First-principles data

## LiRuNiGa [F-43m]
r2SCAN results
volume: 12.1 Å³ per atom

## YErPd2As2P2 [P4mm], (1+1) SL
MACE-MPA-0 (machine-learned potential) results
volume: 18.8 Å³ per atom

## Pd4AgAuSn2 [P4/nmm], (2+2) SL
PET-MAD-S 1.6 (machine-learned potential) results
volume: 17.0 Å³ per atom

## CaLaCu2Si2Ge2 [Amm2], (1+1) SL
PET-OMat-S (machine-learned potential) results
volume: 19.2 Å³ per atom

## BaSrCaSnO [Pmmm], 3 + 3 superlattice
r2SCAN results
volume: 27.8 Å³ per atom

## La2FeIrPd2Sb4 [P4mm], (1+1) SL
r2SCAN results
volume: 21.8 Å³ per atom

## MoMnCoGa [F-43m]
MACE-MPA-0 (machine-learned potential) results
volume: 12.8 Å³ per atom

## TiTaBi [P4/nmm]
HSE06 results
volume: 19.4 Å³ per atom

## InAl2GaAs2Sb2 [P1]
PET-OMat-S (machine-learned potential) results
volume: 28.1 Å³ per atom

## Mg2Pt2AlGa [P-3m1], 2 + 2 superlattice
PBEsol results
volume: 15.9 Å³ per atom

## Ni2Pd2GeSi [P4/mmm], 2 + 2 superlattice
MACE-MPA-0 (machine-learned potential) results
volume: 14.7 Å³ per atom

## LuScH2Br4 [P-3m1], (2+2) SL
PET-OMAD-S+D3(BJ) (machine-learned potential) results
volume: 18.5 Å³ per atom

## HfMn2AsP [P4/mmm], (1+1) SL
r2SCAN results
volume: 13.8 Å³ per atom

## NbS2 [R-3m]
rev-vdW-DF2 results
volume: 19.5 Å³ per atom

## Tl2Ag2SeS [P21/m], (2+2) SL
HSE06 results
volume: 25.5 Å³ per atom

## Sc4SbAsS2 [R-3m], 2 + 2 superlattice
PBEsol results
volume: 19.4 Å³ per atom

## NiPdSi [P4/nmm]
PET-OMat-S (machine-learned potential) results
volume: 12.8 Å³ per atom

## Ba4CuAuAs2 [P4/mmm], (1+1) SL
PBEsol results
volume: 29.9 Å³ per atom

## Ta2Pd5Ir5 [P2/m], (1+1) SL
HISS results
volume: 14.6 Å³ per atom

## Ti2Si [I4/mcm]
PBEsol+SOC results
volume: 15.1 Å³ per atom

## LaCuZn2Ge [Imm2]
PBEsol results
volume: 18.2 Å³ per atom

## WC-type MoN [P-6m2]
LDA results
volume: 9.7 Å³ per atom
experiment: MoN (P63mc): volume = 10.01 Å³/atom (diffraction)

## tetragonal BaO2 [I4/mmm]
HSE06 results
volume: 16.5 Å³ per atom
experiment: volume = 16.52 Å³/atom (diffraction)

## Cs2Tl2NiPdSe4 [Pmn21], 2 + 2 superlattice
r2SCAN results
volume: 30.2 Å³ per atom